Calculated properties

Task: estimate the PBEsol result for C2Y (C2/m).
Answer: theoretical band gap E_g 0.0 eV
Measurements on C2Y (I4/mmm) find a band gap of 0 eV (a metal, no gap).

Q: What does HSE12 give for Sc3ZnGa3Ge2 (P-62m)?
A: The theoretical band gap E_g is 0.0 eV.